Experiment gives CaWO4 (scheelite, I41/a) at ambient pressure a highest zone-centre phonon of 912 cm⁻¹ (quoted from earlier observation). We ran GGA-PBEsol on CaWO4 in I4_1/a, tetragonal (at a pressure of 6 GPa) (remark: without LO-TO splitting) and found that its highest-frequency Γ mode without LO–TO splitting is 919 cm⁻¹.